{"compound": "rhodium(IV) oxide", "system": "two-dimensional structure, +1% biaxial strain in its plane", "method": "PBE", "calculated bandgap [eV]": 0.00}
{"compound": "orthorhombic disilicon dinitride oxide", "space_group": "No. 36", "system": "+2.4% biaxial strain in the (001) plane", "method": "PBEsol", "largest Si–ligand distance in the first coordination shell [Å]": 1.754, "(001) out-of-plane strain [%]": -0.854}
{"compound": "hexagonal Pd5La", "space_group": "No. 191", "system": "on the lattice of LaCo5", "method": "PBEsol", "⟨dNN⟩ [Å]": 2.503, "average distance from the Pd site to the atoms in its nearest-neighbour shell [Å]": 2.446}
{"compound": "trigonal InNa2Cl3", "space_group": "No. 164", "method": "PET-OMAD-S (machine-learned potential)", "Hill-averaged shear modulus GH [GPa]": 11.94, "E_Hill [GPa]": 30.69, "C11 [GPa]": 35.41, "C12 [GPa]": 13.02, "C13 [GPa]": 19.32, "C33 [GPa]": 44.07}
{"compound": "rhombohedral Zr2Hf3C5", "space_group": "No. 166", "method": "PBE", "electronic density of states near the Fermi level (within about 0.2 eV) [states/eV per atom]": 0.146}
{"compound": "elpasolite FeNaK2F6", "system": "on the lattice of Rb2NaFeF6", "method": "PBEsol", "largest local spin magnetic moment μ_spin [Bohr magnetons]": 4.127}
{"compound": "NbSiC2", "space_group": "P3m1", "method": "PBEsol", "V/N [Å3/atom]": 12.1}
{"compound": "hexagonal molybdenum monophosphide", "space_group": "No. 194", "system": "started as wurtzite", "method": "PBE", "electronic density of states near the Fermi level (within about 0.2 eV) [states/eV per atom]": 1.013, "avg. Fermi velocity vF [10⁵ m/s]": 3.733, "energy relative to the WC-type phase [meV per atom]": 597.9}
{"compound": "YSc2N3", "space_group": "C2/m", "method": "MACE-MPA-0+D3(BJ) (machine-learned potential)", "compression modulus [GPa]": 184}
{"compound": "huntite-type Cr3GdB4O12", "method": "PBE+U", "lattice parameter a [Å]": 9.604, "unit-cell parameter c [Å]": 7.647, "observed": "a = 9.47, c = 7.498 Å (alpha, rhombohedral huntite-type, 300 K, hexagonal setting, powder XRD)"}
{"compound": "trigonal SnGe15", "space_group": "No. 156", "method": "LDA", "V/N [Å3/atom]": 22.5}
{"compound": "rhombohedral GaInSbAs", "space_group": "No. 160", "method": "MACE-MPA-0 (machine-learned potential)", "formation energy [eV atom⁻¹]": -0.21}
{"compound": "hexagonal CdGeAs4P2", "space_group": "No. 187", "system": "at 12 GPa", "method": "LAK", "electronic density of states near the Fermi level (within about 0.2 eV) [states/eV per atom]": 0.246}
{"compound": "orthorhombic NiFe", "space_group": "No. 59", "system": "on the lattice of PdNi", "method": "PBEsol", "electronic density of states near the Fermi level (within about 0.2 eV) [states/eV per atom]": 1.036, "spin polarisation near the Fermi level [%]": -68.35, "largest local spin magnetic moment μ_spin [Bohr magnetons]": 2.768, "direction-averaged ωp [eV]": 5.573, "bulk resistivity × MFP, directional mean [10⁻¹⁶ Ω m²]": 8.043, "observed": "unstrained Fe0.5Ni0.5 (alloy, Fm-3m): ordered moment = 2.6 μB (for Fe, neutron diffraction and magnetometry)"}
{"compound": "Sr2HfSnO6", "space_group": "P4/mmm", "system": "at 3 GPa", "method": "PBE", "ΔV/V0 [%]": -1.861}
{"compound": "rhombohedral GaAlY2O6", "space_group": "No. 146", "method": "PBEsol", "me* [m₀]": 0.42}